With PET-OMat-S (machine-learned potential), we obtain for TlMgBiBr6 (space group P312) a mean atomic volume of 37.4 Å^3/atom.
Calculations on HP3-SiS2 with WC yield a mean atomic volume of 21.6 Å^3/atom. When SiS2 (I-42d) is measured, the volume is 21.34 Å³/atom (diffraction).
With r²SCAN, we obtain for PdBi2 (space group Cmce) a mean atomic volume of 25.8 Å^3/atom. In experiments on PdBi2 (I4/mmm), the volume is 24.46 Å³/atom (diffraction).
Calculations on AuCuS (space group Cmcm) with HSE yield a mean atomic volume of 19.3 Å^3/atom.
Calculations on In4Al2AsPSb4 (space group C2) (at a pressure of 3 GPa) with DFT-LDA yield a mean atomic volume of 28.0 Å^3/atom.
Calculations on δ-AuSn (space group P63/mmc) (+1.2% biaxial strain in the (0001) plane) with HSE yield a mean atomic volume of 23.4 Å^3/atom. Measurements on unstrained AuSn (P63/mmc) find a volume of 22.35 Å³/atom (diffraction).
Calculations on CsRbGeBr2Cl2 (space group I4mm) with HSE yield a mean atomic volume of 36.9 Å^3/atom.
With mBEEF, we obtain for Nb2C (space group P-3m1) a mean atomic volume of 13.9 Å^3/atom.
With r²SCAN, we obtain for Ba3In2O6 (space group I4/mmm) ((110) plane strained biaxially by +2%) a mean atomic volume of 17.9 Å^3/atom. Experiment gives unstrained Ba3In2O6 (I4/mmm) a volume of 17.33 Å³/atom (diffraction).
With MS-B86bl, we obtain for Ta3Ga (space group Pm-3n) a mean atomic volume of 17.0 Å^3/atom.
With GGA-PBEsol, we obtain for CaHg3F8 (space group Pm-3m) a mean atomic volume of 14.0 Å^3/atom.
Calculations on BaSbH (space group R3m) with r²SCAN-L yield a mean atomic volume of 30.3 Å^3/atom.
Calculations on BaRhAs2 (space group R-3m) with HSE yield a mean atomic volume of 22.3 Å^3/atom.
With r²SCAN+rVV10, we obtain for MnIr2 (space group Cmmm) (uniaxial [010] strain of +1.2%) a mean atomic volume of 13.8 Å^3/atom.
Calculations on WRuAl (space group I4mm) with TM yield a mean atomic volume of 14.2 Å^3/atom.
Calculations on CaB2GeO6 (space group R-3) with PET-OMat-S (machine-learned potential) yield a mean atomic volume of 10.4 Å^3/atom.